Computed values

* Au$_{2}$BrI [#113], 1 GPa: r²SCAN+D3(BJ) a-axis lattice constant 4.184 Å, lattice parameter c 13.02 Å, crystal density 8.749 g/cm3, average nearest-neighbor distance 2.518 Å, shortest center-to-vertex distance in the Au coordination polyhedron 2.487 Å, first-shell Au bond distance (max.) 2.613 Å
* LaCu2Ga3 [P6/mmm]: r2SCAN a-axis lattice constant 5.414 Å, lattice parameter c 4.085 Å, crystal density 7.611 g/cm3, average nearest-neighbor distance 2.664 Å
* fct PtFe: r2SCAN a-axis lattice constant 2.730 Å, lattice parameter c 3.734 Å, crystal density 14.97 g/cm3, average nearest-neighbor distance 2.686 Å, shortest center-to-vertex distance in the Fe coordination polyhedron 2.686 Å, first-shell Fe bond distance (max.) 2.730 Å [measured: a = 2.719, c = 3.722 Å (CuAu type (L1_0), primitive tetragonal cell, c/a = 1.369); PtFe (tetraferroplatinum, tetragonal, P4/mmm): density = 15.16 g/cm³]
* Al$_{2}$CuLiSe$_{4}$ [#82]: r2SCAN a-axis lattice constant 5.694 Å, lattice parameter c 10.98 Å, crystal density 4.109 g/cm3, average nearest-neighbor distance 2.417 Å
* CrBa$_{2}$SbO$_{6}$ [#225]: HSE06 a-axis lattice constant 8.038 Å, crystal density 6.963 g/cm3, average nearest-neighbor distance 2.165 Å, shortest center-to-vertex distance in the Ba coordination polyhedron 2.842 Å, first-shell Ba bond distance (max.) 2.842 Å
* CsRbAu2F8 [Imm2]: PBEsol a-axis lattice constant 5.434 Å, b-axis length 6.604 Å, lattice parameter c 12.25 Å, crystal density 5.772 g/cm3, average nearest-neighbor distance 2.085 Å
* Zn$_{2}$CdS$_{3}$ [#156], +1.6% biaxial strain parallel to (11$\bar{2}$0): PBEsol a-axis lattice constant 3.919 Å, lattice parameter c 9.788 Å, crystal density 4.393 g/cm3, average nearest-neighbor distance 2.365 Å, shortest center-to-vertex distance in the S coordination polyhedron 2.328 Å, first-shell S bond distance (max.) 2.533 Å
* ZnHfN2 [P3m1], at 15 GPa: r2SCAN a-axis lattice constant 3.174 Å, lattice parameter c 5.159 Å, crystal density 10.03 g/cm3, average nearest-neighbor distance 1.980 Å, shortest center-to-vertex distance in the Zn coordination polyhedron 1.884 Å, first-shell Zn bond distance (max.) 2.081 Å
* Tl3Ga3S3Te2Se [P31m]: r²SCAN+D3(BJ) a-axis lattice constant 6.811 Å, lattice parameter c 8.315 Å, crystal density 6.226 g/cm3, average nearest-neighbor distance 2.565 Å
* Na$_{2}$RbCsS$_{2}$ [#99]: r2SCAN a-axis lattice constant 4.753 Å, lattice parameter c 7.737 Å, crystal density 3.121 g/cm3, average nearest-neighbor distance 3.050 Å, mean nearest-neighbour (NN) distance of sodium for a coordination number of 4 2.824 Å
* Ag$_{3}$H$_{2}$F [#71], 1.5 GPa: r2SCAN a-axis lattice constant 2.943 Å, b-axis length 5.098 Å, lattice parameter c 9.477 Å, crystal density 8.048 g/cm3, average nearest-neighbor distance 2.053 Å, mean distance d$_{avg}$ of the 6 nearest atoms from the Ag site 2.306 Å
* RbCs$_{3}$N$_{6}$I$_{2}$ [#75]: r2SCAN a-axis lattice constant 6.496 Å, lattice parameter c 8.427 Å, crystal density 3.838 g/cm3, average nearest-neighbor distance 2.319 Å
* In2AlGaP3As [Cm]: r2SCAN a-axis lattice constant 8.102 Å, b-axis length 8.075 Å, lattice parameter c 5.758 Å, crystal density 4.356 g/cm3, average nearest-neighbor distance 2.440 Å, angle between the a and c axes of the conventional cell 90.00 °
* ordered HgS$_{0.25}$Se$_{0.25}$Te$_{0.5}$ [I$\bar{4}$2m]: r2SCAN a-axis lattice constant 6.329 Å, lattice parameter c 12.58 Å, crystal density 7.700 g/cm3, average nearest-neighbor distance 2.671 Å, mean nearest-neighbour (NN) distance of mercury for a coordination number of 4 2.738 Å
* CuPt-ordered AlGaAs$_{2}$, 1 GPa: r2SCAN a-axis lattice constant 3.994 Å, lattice parameter c 19.56 Å, crystal density 4.544 g/cm3, average nearest-neighbor distance 2.445 Å, shortest center-to-vertex distance in the Ga coordination polyhedron 2.447 Å, first-shell Ga bond distance (max.) 2.448 Å
* CuLiS [#216]: HSE06 a-axis lattice constant 5.559 Å, crystal density 3.965 g/cm3, average nearest-neighbor distance 2.407 Å
* InAgAt$_{4}$ [#82], -1.6% biaxial strain parallel to (001): r2SCAN a-axis lattice constant 6.567 Å, lattice parameter c 12.67 Å, crystal density 6.458 g/cm3, average nearest-neighbor distance 2.862 Å, shortest center-to-vertex distance in the In coordination polyhedron 2.850 Å, first-shell In bond distance (max.) 2.850 Å
* In$_{2}$AuZr [#123]: r2SCAN a-axis lattice constant 4.405 Å, lattice parameter c 4.240 Å, crystal density 10.45 g/cm3, average nearest-neighbor distance 3.057 Å
* AgAuTa [#129]: PBEsol a-axis lattice constant 2.847 Å, lattice parameter c 12.58 Å, crystal density 15.82 g/cm3, average nearest-neighbor distance 2.847 Å
* Pt$_{2}$PdSrO$_{6}$ [#65], +3% biaxial strain parallel to (100): r2SCAN a-axis lattice constant 7.180 Å, b-axis length 10.72 Å, lattice parameter c 3.316 Å, crystal density 8.850 g/cm3, average nearest-neighbor distance 2.069 Å, shortest center-to-vertex distance in the Pd coordination polyhedron 2.048 Å
* herzenbergite (SnS): r2SCAN a-axis lattice constant 11.34 Å, b-axis length 3.955 Å, lattice parameter c 4.555 Å, crystal density 4.901 g/cm3, average nearest-neighbor distance 2.638 Å, shortest center-to-vertex distance in the Sn coordination polyhedron 2.638 Å [measured: a = 11.2, b = 3.987, c = 4.334 Å (diffraction, on the paper's own axes), density = 5.22 g/cm³ (orthorhombic, 298 K)]
* cubic perovskite NbBaO$_{3}$ [#221], 5 GPa: r2SCAN a-axis lattice constant 4.064 Å, crystal density 6.881 g/cm3, average nearest-neighbor distance 2.201 Å, shortest center-to-vertex distance in the O coordination polyhedron 2.032 Å, first-shell O bond distance (max.) 2.032 Å, volumetric strain -2.528 % [measured: NbBaO3 (Pm-3m) at ambient pressure: a = 4.039 Å (diffraction)]
* AlSb [#194], -1% biaxial strain parallel to (0001): PBEsol a-axis lattice constant 4.029 Å, lattice parameter c 6.518 Å, crystal density 5.390 g/cm3, average nearest-neighbor distance 2.840 Å, shortest center-to-vertex distance in the Sb coordination polyhedron 2.840 Å, first-shell Sb bond distance (max.) 2.840 Å [measured: unstrained AlSb (F-43m): density = 4.28 g/cm³]
* LiSrP [P4/nmm]: HSE06 a-axis lattice constant 4.357 Å, lattice parameter c 6.827 Å, crystal density 3.216 g/cm3, average nearest-neighbor distance 2.786 Å